At the r2SCAN meta-GGA level, a neutral missing N atom in Zr$_8$O$_2$N$_3$ in C2/m (under nitrogen-rich conditions) shows a formation energy of 3.39 eV.
At the the study of adsorption in HSE06 (starting from r2SCAN's structures) level, a (010) slab of tantalum aluminum boride TaAlB in Cmcm shows an adsorption energy of O by HSE06 of -1.407 eV.
At the r2SCAN meta-GGA level, the hafnium tantalum carbide Hf$_2$Ta$_2$C$_3$ in C2/m shows a density of 13.48 g/cm³, an energy above competing phases of 39 meV/atom, a cohesive energy of 8.24 eV/atom and a states at Fermi level of 0.28 per eV per atom.
At the r2SCAN+DMFT at 600 K with a fixed double counting, paramagnetic level, the manganese boride Mn$_5$B$_3$ in I4/mcm (double counting: fixed, kelvin: 600) shows a paramagnet's gap by DMFT of 0.0 eV.
According to r2SCAN meta-GGA, Sr2NiIrO6 in I4/m has a density of 7.18 g/cm³, an energy above competing phases of -33 meV/atom and a cohesive energy of 5.16 eV/atom.
According to r2SCAN meta-GGA, the Sc-Fe-Al compound Sc$_4$FeAl$_3$ in Im$\bar{3}$m has a mean energy of a set of vacancies of 1.40 eV.
Experiment gives Cd2V2O7 (P-1) a volume of 12.79 Å³/atom (296 K, diffraction). At the r2SCAN meta-GGA level, thortveitite-type cadmium pyrovanadate shows a volume of 14.1 Å³/atom.
In experiments on CdS (F-43m), the band gap is 2.42 eV (sphalerite, 298 K). At the DD-RSH-CAM with spin-orbit coupling level, hawleyite (cadmium monosulfide) shows a calculated band gap of 2.68 eV.
At the r2SCAN meta-GGA level, a (061) slab of tantalum gallium carbide Ta$_4$Ga$_2$C in Pbam shows a surface energy of 2.65 J/m2.
At the r2SCAN+U level, the lead titanium oxide PbTi$_2$O$_5$ in Pmmn shows a density of 5.79 g/cm³ and an energy above competing phases of 45 meV/atom.
Measurements on In0.75Ga0.25As (alloy, F-43m) find a band gap of 0.57 eV (13 K, photoluminescence). According to HSE06 with spin-orbit coupling, luzonite-type In$_{0.75}$Ga$_{0.25}$As in P$\bar{4}$3m has a calculated band gap of 0.46 eV.
At the r2SCAN+rVV10 level, InZnAsTe in R3m shows a formation energy of -0.44 eV/atom.
According to r2SCAN meta-GGA, Ni$_{16}$V$_6$Si$_7$ G-phase has a shear modulus of 107 GPa and a Young's modulus of 272 GPa.
According to the study of a defect (r2SCAN+rVV10, against HSE06's band edges), an interstitial Zn atom in SnGa$_4$Sb$_2$Te in I$\bar{4}$2m has a defect's formation energy in mid-gap, under the growth that favours it of 2.02 eV and an interstitial's formation energy in mid-gap, from its element of 1.78 eV.
At the r2SCAN meta-GGA level, a (131) slab of lanthanum iridium phosphide LaIr$_2$P in Cmcm (slab: large) shows an adsorption energy of H2O by r2SCAN of -0.86 eV, an adsorption energy of NH3 by r2SCAN of -0.92 eV and an adsorption energy of H2O less that of NH3 by r2SCAN of 0.062 eV.
At the r2SCAN meta-GGA level, a (201) slab of Mg-Pd-Sn compound Mg$_2$Pd$_5$Sn in Pbam shows a surface energy of 1.31 J/m2.